Computed values

GGA-PBEsol run on GaAlN2 (P4/mmm, no. 123), -0.75% uniaxial strain along [110] finished: lattice constant a = 2.921 Å, lattice constant c = 4.155 Å, density = 5.842 g/cm³, mean distance to the nearest neighbour = 2.055 Å, shortest distance from Ga to its first shell of neighbours = 2.055 Å, longest distance from Ga to its first shell of neighbours = 2.077 Å
r2SCAN meta-GGA run on CuBr (Fm-3m) finished: lattice constant a = 5.350 Å, density = 6.221 g/cm³, mean distance to the nearest neighbour = 2.675 Å, mean distance from Cu to its 6 nearest neighbours = 2.675 Å [observed: CuBr (sphalerite, F-43m): density 5.06 g/cm³]
GGA-PBEsol run on zinc silicon nitride (R3m, no. 160), -3% biaxial strain in the (0001) plane finished: lattice constant a = 2.964 Å, lattice constant c = 15.73 Å, density = 5.058 g/cm³, mean distance to the nearest neighbour = 1.759 Å, shortest distance from N to its first shell of neighbours = 1.641 Å, longest distance from N to its first shell of neighbours = 2.073 Å
GGA-PBEsol run on bcc metallic lithium, at 1 GPa finished: lattice constant a = 3.359 Å, density = 0.608 g/cm³, mean distance to the nearest neighbour = 2.909 Å, shortest distance from Li to its first shell of neighbours = 2.909 Å, longest distance from Li to its first shell of neighbours = 2.909 Å, change in volume = -6.347 % [observed: Li (Im-3m) at ambient pressure: a = 3.51 Å (298 K), density 0.534 g/cm³ (at STP)]
GGA-PBEsol run on MgZn2O3 (I-4m2, no. 119), +3% uniaxial strain along [001] finished: lattice constant a = 3.198 Å, lattice constant c = 13.92 Å, density = 4.737 g/cm³, mean distance to the nearest neighbour = 1.973 Å, shortest distance from O to its first shell of neighbours = 1.969 Å, longest distance from O to its first shell of neighbours = 1.981 Å
GGA-PBEsol run on RuNi (P-3m1, no. 164) finished: lattice constant a = 2.634 Å, lattice constant c = 8.046 Å, density = 10.97 g/cm³, mean distance to the nearest neighbour = 2.492 Å
GGA-PBEsol run on aluminium (Fm-3m, no. 225), at 5 GPa finished: lattice constant a = 3.943 Å, density = 2.923 g/cm³, mean distance to the nearest neighbour = 2.788 Å, shortest distance from Al to its first shell of neighbours = 2.788 Å, longest distance from Al to its first shell of neighbours = 2.788 Å, change in volume = -5.220 % [observed: Al (cubic, Fm-3m) at ambient pressure: a = 4.049 Å; Al (fcc, Fm-3m) at ambient pressure: density 2.7 g/cm³]
GGA-PBEsol run on rock-salt RbCl (Fm-3m) finished: lattice constant a = 6.544 Å, density = 2.866 g/cm³, mean distance to the nearest neighbour = 3.272 Å [observed: a = 6.59 Å (293 K), density 2.797 g/cm³ (rock salt, 300 K, X-ray density)]